DFT results

FeO [C2/c] by r²SCAN+U -> stabilization energy of the most stable spin configuration found, collinear or not, relative to the trial's own configuration 0.0 meV per magnetic atom, energy lowering due to spin noncollinearity with the structure frozen 0.0 meV per magnetic atom, E(lowest collinear) − E(noncollinear) 0.0 meV per magnetic atom, energy gain of noncoplanar order over the lowest coplanar or collinear state 0.0 meV per magnetic atom, E$_{FM}$ − E$_{min}$ (minimum over collinear and non-collinear orders) 52 meV per magnetic atom, magnetisation μ₀M with spins free to rotate 0.00 T
CdFe(SO$_{4}$)$_{2}$ [C2/m] by derived from the RPA on the spins' coupling (on r²SCAN+U's orbitals) (remark: too small to rank the orders) -> RPA energy of the ferromagnetic state relative to the most stable antiparallel order 0.3 meV per magnetic atom
AgNi$_{3}$O$_{2}$F$_{6}$ [P2/m] by r²SCAN+U (remark: the magnetic order is undecided) -> site magnetic moment (max.) 1.75 Bohr magnetons, saturation magnetic polarisation J$_{s}$ 0.00 T, absolute spin polarisation at the Fermi level 0.00 %, min(E$_{non}$-FM) − E$_{FM}$ -19 meV per magnetic atom
Ir2Si3 [R-3c], (10-14) surface by r2SCAN -> surface energy σ 1.2 J/m²
Nd$_{3}$Bi$_{7}$ [Immm] by r²SCAN+rVV10 -> E$_{f}$ -0.7 eV per atom
TiSn9O20 [C2/m] by a photovoltaic cell's simulation (drift-diffusion, with HSE06's gap and AMSET on r²SCAN's bands) -> PCE under a 405 nm laser 0.00 %
ScAu$_{3}$ [Pm$\bar{3}$m] by r2SCAN -> V/N 18 A^3/atom
MnAu$_{7}$ [I4/mmm] by r2SCAN -> crystallographic density D$_{x}$ 17.24 g/cm^3, decomposition energy ΔE$_{d}$ (compound minus competing phases) 7 meV/atom, energy of cohesion 3.52 eV per atom, density of states at the Fermi level 0.28 per eV per atom
Sr$_{2}$AuSb [Fm$\bar{3}$m] by r2SCAN -> shear modulus 24 GPa, elastic modulus (E) 60 GPa
τ-Co$_{20}$Al$_{3}$B$_{6}$ (100) by r2SCAN -> surface energy σ 2.6 J/m²
GeSe [R-3m] by r2SCAN -> calculated smallest valence-to-conduction band separation at the same k-point 0.51 eV; vs experiment: GeSe (Pnma): smallest direct gap 1.15 eV (single crystal, room-temperature absorption)
SrCo$_{2}$Ge$_{2}$ [I4/mmm] by r2SCAN -> incompressibility 71 GPa